Computed values

At the LDA level, Cd substituting for In (next to 2 N) in In4NSb3 (P-4m2) (25% Cd) shows an average DOS within approximately ±0.4 eV of the Fermi level of 0.235 states/eV per atom.

According to GGA-PBEsol, a (10-10)-oriented surface of MoAl5 (P6_322) (12.7-Å-thick slab) has an average DOS within approximately ±0.2 eV of the Fermi level of 0.342 states/eV per atom.

According to GGA-PBE, HfSiC2 (P3m1) has an elastic stiffness constant C13 of 98.13 GPa, an elastic stiffness constant C33 of 360.4 GPa, an elastic stiffness constant C44 of 14.92 GPa and a polycrystalline Poisson's ratio ν (Hill average) of 0.364.

According to PET-OMat-S+D3(BJ) (machine-learned potential), a Se_Te (q = 0) center in In2TeSe (R3m) (28-atom cell, μi = μi(pure element)) has an E_form of -0.47 eV.

At the GGA-PBE level, InGaO3 (P1) shows a length of lattice vector a of 3.226 Å, a b of 6.446 Å and a lattice constant c of 6.468 Å.

According to GGA-PBEsol, a film with its surfaces parallel to the (001) planes of TiSi2 (~9 Å thick, outermost Ti replaced by Ta) has a workfunction of 4.25 eV.

At the GGA-PBEsol level, TiGaO3 (R3c) shows a formation energy from the elements of -2.35 eV atom⁻¹.

According to SevenNet-0 (machine-learned potential), tetragonal ZrAl3 has a formation energy from the elements of -0.49 eV atom⁻¹. As measured, ZrAl3 (I4/mmm) has a formation enthalpy of -206.4 kJ/mol (D023 tetragonal (tI16), 298 K, solution calorimetry in liquid Al).

At the r²SCAN level, a W_V center in Nb4V2C3 (C2/m) (x_W = 12.5%) shows a length of lattice vector a of 15.90 Å, a b of 3.063 Å, a lattice constant c of 4.864 Å, an average nearest-neighbor distance at the 3-coordinate dopant site of 2.118 Å and a relative change in mean atomic volume of 0.370 %.

At the PBE+D3(BJ) level, an In_Sn center in NbSnS4 (P-3m1) (1 of 4 replaced) shows an average DOS within approximately ±0.4 eV of the Fermi level of 0.444 states/eV per atom.

According to GGA-PBE, a H_i (q = 0) center in Au (Fm-3m) (periodic cell with 27 atoms) (remark: doubtful) has an average DOS within approximately ±0.4 eV of the Fermi level of 0.293 states/eV per atom.

At the GGA-PBE level, a (010)-oriented surface of GaAlN2 (Pmc2_1) (5.4-Å-thick slab) shows a calculated smallest valence-to-conduction band gap at the same k-point of 2.523 eV.

At the PBE+D3(BJ) level, HfNI (R-3m) shows a calculated smallest valence-to-conduction band gap at the same k-point of 2.197 eV.

According to GGA-PBEsol, the (11-20) surface of AlB2-type CaGa2 (P6/mmm) (8.6 Å film) has a workfunction of 3.97 eV.

According to r²SCAN, a (11-20)-oriented surface of InGaMgO4 (R3m) (8.4-Å-thick slab) has a surface formation energy of 1.36 J m-2.

At the LAK level, a Si_Sn center in α-Sn (1 of 32 replaced) (remark: doubtful: it includes the strain energy of another functional's geometry) shows a ΔE_sub of 0.61 eV.

According to r²SCAN, a (100)-oriented surface of GdRuPdSi2 (I-4m2) (6.1-Å-thick slab) has a workfunction of 4.12 eV.

According to r²SCAN, a neutral Sb vacancy in pyrite-type PtSb2 (Pa-3) (24-atom cell, Pt-rich) has an E_form of 1.94 eV.

At the PBE+D3(BJ) level, a V_Se (q = 0) center in Ta2Se (P4/nmm) (24-atom cell, Ta-rich growth conditions) shows an E_form of 1.42 eV.

According to revTPSS, SiGe7 (R3) has an average DOS within approximately ±0.4 eV of the Fermi level of 0.196 states/eV per atom.

According to GGA-PBEsol, P substituting for Te in a sheet of Hf3S2Se2Te2 (1 in 6) (remark: doubtful) has a workfunction of 5.38 eV.

According to GGA-PBEsol, a (100)-oriented surface of Pd4S (P-42_1c) (7.7-Å-thick slab) has a workfunction of 4.92 eV.

According to GGA-PBE, PtNiSi2 (Pmn2_1) has an atomic volume of 13.9 Å^3/atom.

At the GGA-PBEsol level, a (110)-oriented surface of Nb2Cr2CN (P4mm) (8.6-Å-thick slab) (remark: doubtful) shows a workfunction of 4.21 eV.